DFT results

* MoWO6 (space group No. 4), +1.6% biaxial strain in the (001) plane: PET-MAD-S 1.6 (machine-learned potential) volume 14 Å³/atom
* GeSi7 (space group No. 115): r2SCAN elastic constant C33 163.0 GPa, elastic constant C44 80.91 GPa, Poisson's ratio (Hill average) 0.210, Vickers hardness (empirical estimate) 10.24 GPa, longitudinal speed of sound in a polycrystal 8.210 km/s, transverse speed of sound in a polycrystal 4.976 km/s
* In4Se3S (space group No. 156): PBE+D3(BJ) elastic constant C13 13.72 GPa, elastic constant C33 34.78 GPa, elastic constant C44 10.38 GPa
* Sn2NiCo (space group No. 51): LDA (remark: doubtful: it includes the strain energy of another functional's geometry) formation energy -0.2 eV/atom
* tetradymite-type Sb2SeTe2, +1.5% uniaxial strain along [11-20]: LDA (VWN) calculated band gap 0.0 eV; vs observed: unstrained Sb2SeTe2 (R-3m): band gap 0.34 eV (296 K, optical transmission)
* Ge3Sb2Se3Te3 (space group C2/m): LDA volume 26 Å³/atom
* InBPSb (space group No. 160), at 6 GPa: PBEsol change in volume -6.516 %
* CuLaSrO4 (space group No. 107): MACE-MPA-0 (machine-learned potential) volume 13 Å³/atom